Calculated properties

Crystal & Symmetry & Case & experiment & Functional & Remark & Result \\
\hline
Rb$_{2}$Nb$_{40}$Sb$_{11}$Te$_{4}$I$_{2}$ & Imm2, no. 44 & - & - & r2SCAN+rVV10 & - & D$_{calc}$ 7.81 g/cm3; E$_{compound}$ − E$_{competing}$ phases 69 meV/atom; E$_{coh}$ per atom 5.77 eV atom⁻¹; DOS at the Fermi level 0.39 per eV per atom \\
ZnWN2 & P63/mmc & interstitial H & - & the study of a defect (r2SCAN, against HSE06's band edges) & - & defect formation energy E$_{f}$ (E$_{F}$ at midgap, most favorable chemical potentials) 2.79 eV \\
Zr$_{3}$Ni & Cmcm, no. 63 & - & - & r²SCAN & - & volume 20 Å^3/atom \\
iron(III) tellurite & Pnma, no. 62 & - & - & HSE06 & - & theoretical smallest direct band-gap energy E$_{g}$,dir 3.08 eV \\
Sc2Zr3N6 & C2/m & (10-1) surface & - & r²SCAN & - & valence band maximum below the vacuum level 4.2 eV \\
MgCdSi2P4 & I-4 & - & - & r²SCAN & - & D$_{calc}$ 3.13 g/cm3; E$_{compound}$ − E$_{competing}$ phases -2 meV/atom; E$_{coh}$ per atom 3.62 eV atom⁻¹ \\
Na$_{8}$Mg$_{2}$In$_{4}$SnGeTeSe$_{4}$S$_{11}$ & P1, no. 1 & - & - & HSE06 & - & theoretical smallest direct band-gap energy E$_{g}$,dir 2.53 eV; theoretical band gap including spin-orbit coupling 2.48 eV \\
Ti$_{3}$S$_{4}$ & P-3m1, no. 164 & (0001) surface plane & - & r2SCAN+rVV10 & - & surface energy γ 0.2 J m-2 \\
Ti$_{16}$NbRu$_{15}$ & Fm-3m, no. 225 & (1 1 1) surface plane & - & r²SCAN & - & surface energy γ 2.9 J m-2 \\
HfZr$_{2}$N & Cmc2$_{1}$, no. 36 & - & - & r²SCAN & - & E$_{f}$ -1.0 eV atom⁻¹ \\
Cu$_{2}$BeSiTeSe$_{3}$ & Pc, no. 7 & - & - & HSE06 & - & theoretical band gap 2.4 eV \\
TaMn$_{2}$ & Fd-3m, no. 227 & - & - & r²SCAN & - & site magnetic moment (max.) 2.27 μB; magnetic polarization J 0.00 T; abs(P(E$_{F}$)) 0.00 %; energy change from FM to the most stable non-FM ordering -26 meV per magnetic atom \\
pyrochlore Hg$_{2}$Ta$_{2}$O$_{7}$ & - & - & - & r2SCANh & - & E$_{f}$ -2.2 eV atom⁻¹ \\
B20 manganese monosilicide & P2$_{1}$3, no. 198 & - & volume 11.84 Å³/atom (diffraction) & r²SCAN & - & volume 12 Å^3/atom \\
Pb$_{6}$Y$_{2}$HfSn$_{2}$Te$_{13}$ & P-1, no. 2 & (0 1 -3) surface plane & - & r2SCAN+rVV10 & - & surface energy γ 0.3 J m-2 \\
Na$_{2}$PtCuAl$_{4}$Ge$_{2}$ & P4mm, no. 99 & - & - & RPA on RPBE's orbitals, for r2SCAN's lowest face & - & RPA surface energy 0.89 J m-2 \\
KTa$_{2}$Mo$_{2}$Si$_{8}$N$_{16}$ & Amm2, no. 38 & - & - & r²SCAN & - & E$_{f}$ -1.2 eV atom⁻¹ \\
yttrium(III) selenide & Fddd, no. 70 & - & - & HSE06+D3 & - & net magnetization 0.0 μB per atom \\
Ti2Be3Ga & P63/mmc & (10-13) surface & - & r²SCAN & - & surface energy γ 2.2 J m-2 \\
lithium borocarbide & P6$_{3}$/mmc, no. 194 & - & - & r²SCAN & - & D$_{calc}$ 2.17 g/cm3; E$_{coh}$ per atom 5.58 eV atom⁻¹ \\
RuSi$_{64}$ & P-43m, no. 215 & - & - & r²SCAN & - & bulk modulus B$_{0}$ 98 GPa \\
Lu$_{2}$GeO$_{5}$ & C2/c, no. 15 & - & - & an optimally tuned hybrid with spin-orbit coupling & - & theoretical band gap 6.7 eV \\
Li2S & P42/mnm & (310) surface & - & r²SCAN & perhaps lowered by a distortion & surface energy γ 0.5 J m-2 \\
CoAl$_{6}$ & Cmcm, no. 63 & - & - & r²SCAN & - & D$_{calc}$ 3.57 g/cm3; E$_{compound}$ − E$_{competing}$ phases 59 meV/atom; E$_{coh}$ per atom 3.92 eV atom⁻¹; DOS at the Fermi level 0.42 per eV per atom \\